Simulation summary

crystal	symmetry	method	remark	energy of formation [eV/atom]	measured
Hf3S2Se2Te2	C2/m	r²SCAN+D3(BJ)-ATM	-	-1.46	-
Mg4La5Y3	I4/mmm	DFT-PBEsol	-	-0.05	-
ZrNi2As2	I4/mmm	MACE-MPA-0 (machine-learned potential)	doubtful: it relaxed to a cell whose proportions differ from the given one's by over 8%	-0.49	-
VGaF6	R-3	SCAN+rVV10	doubtful: it includes the strain energy of another functional's geometry	-3.11	-
PbGe2F6	C2/m	LAK	doubtful: it includes the strain energy of another functional's geometry	-2.48	-
Ba3Ca4O7	Immm	DFT (r2SCAN)	-	-2.87	-
Zr2SiSb3	P-4m2	DFT-PBEsol	-	-0.65	-
Ca4ZnSe5	I-4m2	WC	-	-1.53	-
Bi2Te2O7	C2/m	BEEF-vdW	-	-1.19	-
ordered Ba0.25Ca0.75O	P63/mmc	DFT-PBEsol	-	-2.73	-
Cs3AgTe	P63/m	r²SCAN+rVV10	doubtful: it includes the strain energy of another functional's geometry	-0.70	-
NbTiSi	I4/mmm	r²SCAN+rVV10	doubtful: it includes the strain energy of another functional's geometry	-0.67	-
TiNiSi4	R-3m	hybrid DFT (HSE06)	doubtful: it includes the strain energy of another functional's geometry	-0.35	-
lanthanum aluminum germanide	P6/mmm	mBEEF	doubtful: it includes the strain energy of another functional's geometry	-0.66	-
GaAl2N2As	P21	DFT (LDA)	-	-0.89	-
Mg3Ir2Ag	P4/mmm	BEEF-vdW	-	-0.30	-
Ti3Cr2Si2C7	R3m	r²SCAN+rVV10	doubtful: it includes the strain energy of another functional's geometry	-0.07	-
ZrMoSi	Pnma	OFR2	doubtful: it includes the strain energy of another functional's geometry	-0.73	-
In2Ga2SSe3	R3m	BEEF-vdW	-	-0.54	-
CaAgAs	P63mc	DFT (LDA)	-	-0.81	-
NaAlS2	P-3m1	DFT (r2SCAN)	-	-1.39	-
Y2PtIn	P4/mmm	DFT-PBEsol	-	-0.86	-
Cu3SbS4	P-43m	DFT-PBEsol	-	-0.27	Cu3SbS4 (I-42m): formation enthalpy = -248 kJ/mol, or -0.321 eV/atom (powder, 298 K, EMF)
WMoSi2C4	P3m1	WC	doubtful: it includes the strain energy of another functional's geometry	0.17	-
CuGePAs	R3m	DFT (LDA)	doubtful: it includes the strain energy of another functional's geometry	0.00	-
Al4PAs2Sb	R3m	DFT-PBEsol	-	-0.34	-
Zn6HgSe3Te4	R3m	MACE-MPA-0 (machine-learned potential)	-	-0.50	-
V3CrRu4	Im-3m	DFT-PBEsol	-	-0.13	-
MgScZr	I4mm	TM	doubtful: it includes the strain energy of another functional's geometry	-0.04	-
LiZnP	P63mc	LAK	doubtful: it includes the strain energy of another functional's geometry	-0.58	-
InGa2AlAs4	Amm2	DFT (LDA)	-	-0.33	-
B3PAsSb	P3m1	DFT (r2SCAN)	-	0.03	-